DFT results

compound, symmetry, case, functional, remark, result, observed
cubic SrZrO3, -, -, PBE0@PBE, -, calculated energy gap 5.94 eV, -
spinel Sn3N4, -, -, GGA-PBE, -, density 7.166 g/cm3; mean distance to the closest neighbouring atom 2.147 Å; lattice parameter a 9.142 Å; mean first-shell distance ⟨R⟩ for the Sn site 2.185 Å, "density = 7.42 g/cm³ (γ, spinel), a = 9.037 Å (powder, neutron diffraction)"
ilmenite CoMnO3, -, +1.5% strain applied along the [0001] axis, PET-OMat-S (machine-learned potential), -, "E_strained − E_unstrained 1.332 meV atom⁻¹; uniaxial stress (+ tensile, − compressive) 2.887 GPa", -
MgSc2O4, I4/mmm, -, GGA-PBEsol, -, average volume per atom 10.7 A^3/atom, -
CdHg4S5, R3m, -, Stillinger-Weber (force field), without LO-TO splitting, highest optical phonon frequency at Γ 367 1/cm, -
Sc2O3, R-3c, +1% strain applied along the [0001] axis, rigid-ion Morse (force field), -, "E_strained − E_unstrained 0.818 meV atom⁻¹; uniaxial stress (+ tensile, − compressive) 2.214 GPa", -
Na6SiSe, P-6m2, -, DFT-LDA, -, ΔHf -0.28 eV/atom, -
NaLaAsI, P4/mmm, -, PET-OMat-S (machine-learned potential), -, bulk modulus 38 GPa, -
FeZn5Te6, P3m1, -, GGA-PBE, -, density of states N(E) averaged over approximately EF ± 0.4 eV 0.289 states/eV per atom; degree of spin polarisation around EF -72.65 %; maximum site-projected spin moment 3.187 Bohr magnetons, -
PHF2, P212121, (001)-plane biaxial strain: -2%, PBE0@PBE, -, calculated energy gap 4.75 eV, -
tetragonal AgNbO3, -, -, MACE-MPA-0 (machine-learned potential), -, ΔHf -1.91 eV/atom, -
LiCrS2, P-3m1, -, rev-vdW-DF2, -, maximum site-projected spin moment 2.868 Bohr magnetons, "ordered moment = 2.26 μB (for Cr, by neutron scattering)"
Fe3Ge, Pm-3m, -, PW91, -, density of states N(E) averaged over approximately EF ± 0.2 eV 0.731 states/eV per atom; mean carrier speed at the Fermi energy 2.545 10⁵ m/s; degree of spin polarisation around EF -53.65 %; maximum site-projected spin moment 2.158 Bohr magnetons, "ordered moment = 2.2 μB (for Fe, magnetization and Mossbauer spectroscopy)"
TaAsCl, -, "sheet, +0.8% uniaxial strain along a shortest lattice vector", GGA-PBE, "doubtful: the cells may differ in a second way, such as a distortion that only some of them made, so their differences needn't come from the stated change", lowest ω_opt(Γ) (< 0 if imaginary) 90.78 1/cm, -
HfSiCN, R3m, -, DFT-LDA, doubtful: it includes the strain energy of another functional's geometry, ΔHf -0.67 eV/atom, -
TaWN2, Imm2, -, AM05, doubtful: it includes the strain energy of another functional's geometry, ΔHf -0.74 eV/atom, -